formula & space group & system & theory & remark & IP [eV] & observed \\
\hline
rhombohedral YInSe2 & No. 160 & (11-20) facet, 4.0 Å thick layer & GGA-PBEsol & - & 5.2 & - \\
ordered MoSe1.5Te0.5 & - & neutral Se-on-Te antisite defect (Se_Te) in a sheet, 36 atoms/cell & HSE & doubtful & 5.8 & - \\
Pb3SeTe2 & Pmmn & (100) surface, 8.9 Å film & HSE03 & - & 4.9 & - \\
vacancy-ordered double perovskite Cs2ZrCl6 & - & (1 1 0) facet, 14.6 Å thick layer & GGA-PBEsol & - & 7.2 & - \\
PbSnS2 & P21/c & sheet, 1 layer & HISS & - & 5.1 & - \\
monoclinic Cs3BAs2 & No. 15 & (1 1 0) facet, 13.5 Å thick layer & r²SCAN & - & 2.6 & - \\
trigonal NaLi2LaP2 & No. 164 & (11-20) facet, 4.3 Å thick layer & GGA-PBEsol & - & 3.7 & - \\
orthorhombic LiO2 & No. 61 & (0 0 1) facet, 11.0 Å thick layer & DFT-LDA & - & 5.1 & - \\
CdIn4P4Se & R3m & (11-20) surface, 8.4 Å film & HSE & - & 5.7 & - \\
MgZn2O3 & P-3m1 & (10-10) surface, 10.4 Å film & r2SCAN+D3(BJ) & - & 5.3 & - \\
BaGaAlTe4 & - & film, in (100) orientation,, with a thickness of about 8 Å, orientation given in the ordered crystal's own axes & HSEsol & - & 5.9 & - \\
orthorhombic K5H4F & No. 71 & (1 0 0) facet, 3.9 Å thick layer & HSE & - & 4.2 & - \\
In2S2Se & C2/c & (001) surface, 6.0 Å film & DFT-LDA & - & 5.9 & - \\
SnI2 & C2/m & sheet, 2 layers & DFT-LDA & - & 6.1 & SnI2 (C2/m): ionisation energy = 5.64 eV (film, UPS) \\
rhombohedral Mg2Pb3S3Se2 & No. 160 & (11-20) facet, 4.0 Å thick layer & GGA-PBEsol & - & 5.3 & - \\
MnSn2O2Cl2 & - & Te substituting for Cl in a sheet, 1 in 10 & HSE & not the ground state & 5.5 & - \\